Simulation summary

* MgZrN2 in P3m1: hybrid DFT (HSE06) volume 12.6 Å³/atom
* ordered LaI1.5Cl1.5 in Cm: DFT (r2SCAN) volume 34.7 Å³/atom
* MgZr3N4 in I4/mmm: DFT (r2SCAN) volume 11.7 Å³/atom
* Ti2VMo2 in R-3m: r²SCAN+rVV10 volume 15.3 Å³/atom
* olivine Mg2GeO4: r²SCAN+U volume 10.9 Å³/atom [experiment: Mg2GeO4 (Fd-3m): volume 10.01 Å³/atom (diffraction)]
* SrIrIn5 in P4/mmm: DFT (r2SCAN) volume 24.4 Å³/atom
* Ruddlesden-Popper Ba2PbO4 in I4/mmm: hybrid DFT (HSE06) volume 17.6 Å³/atom [experiment: volume 17.44 Å³/atom (diffraction)]
* PaV3O6 in R3: r²SCAN+U volume 11.7 Å³/atom
* Ho4GaS3 in Pm-3m: DFT (PBEsol) volume 20.9 Å³/atom
* Li3Ca2SbO6 in C2/m: r²SCAN0 volume 11.4 Å³/atom
* HfTe in P-6m2: DFT (r2SCAN) volume 23.4 Å³/atom
* TiTaTc2 in Fm-3m: DFT (r2SCAN) volume 15.4 Å³/atom